DFT results

La3AsS3 (space group No. 11), -0.8% uniaxial strain along [001]; SCAN0; calculated energy band gap: 1.68 eV
Pb2GeSiP4 (space group No. 82); HSE12s; calculated energy band gap: 0.26 eV
Cu-Sn compound Cu7Sn3 (space group No. 12), +3% uniaxial strain along [001]; HSE06; calculated energy band gap: 0.00 eV
C7H5P (space group Pc), -0.5% uniaxial strain along [010]; HSE06+D3 (remark: doubtful: the cell may not be fully relaxed); calculated energy band gap: 3.84 eV
α-PbO2-type SnO2 (space group Pbcn); HSE06; calculated energy band gap: 3.20 eV; vs lab value: SnO2 (Pbcn): band gap = 3.74 eV (film, optical transmission)
C7H5NO5 (space group No. 2), -1.5% biaxial strain in the (001) plane; LDA; calculated energy band gap: 2.48 eV
TiSOCl6 (space group No. 2); HSEsol; calculated energy band gap: 3.63 eV
Cr3Zn3O8 (space group R-3m), spins up-up-down; MS1; calculated energy band gap: 0.00 eV
Sr2LuFeO6 (space group Fm-3m); HSE06 (remark: not the ground state); calculated energy band gap: 1.77 eV
Ba-Pt-Ni compound Ba2PtNi3 (space group No. 166), +1% uniaxial strain along [0001]; r2SCAN; calculated energy band gap: 0.00 eV
La-Zr-Pd compound LaZrPd6 (space group No. 123), -0.75% uniaxial strain along [100]; HSE06; calculated energy band gap: 0.00 eV
Ti3TaIn2C2 (titanium tantalum indium carbide) (space group No. 156); HISS+SOC; calculated energy band gap: 0.00 eV
Sn3Br2I4 (space group No. 164), at 2 GPa; GW (G0W0@r2SCAN); calculated energy band gap: 2.39 eV
tetragonal CHN, at 1 GPa; rVV10; calculated energy band gap: 6.19 eV
Ba3Sr2ZnO6 (barium strontium zinc oxide) (space group No. 5); HSE06; calculated energy band gap: 4.15 eV
Ca5PdAg4 (space group P4/mmm), -0.5% uniaxial strain along [100]; HSE06; calculated energy band gap: 0.00 eV
Al3BAs3Sb (space group No. 38); HSE06; calculated energy band gap: 1.43 eV
Ta-Bi compound TaBi2 (space group No. 62); LDA; calculated energy band gap: 0.00 eV
CdHfN2 (cadmium hafnium nitride) (space group No. 141); DD-RSH-CAM; calculated energy band gap: 1.51 eV
CdGeBr4 (space group No. 12); GW (G0W0@HSE06); calculated energy band gap: 4.09 eV
α-scandium; BEEF-vdW; calculated energy band gap: 0.00 eV; vs lab value: band gap = 0 eV (a metal, no gap)
W-Pd-Pt-Ni compound W2PdPtNi2 (space group No. 99); PBEsol; calculated energy band gap: 0.00 eV
Ta3HgN (tantalum mercury nitride) (space group No. 63), on the lattice of Ta3ZnN; HSE06; calculated energy band gap: 0.00 eV
Zr2PtS6 (zirconium platinum sulfide) (space group No. 162); r2SCAN+D3(BJ); calculated energy band gap: 1.47 eV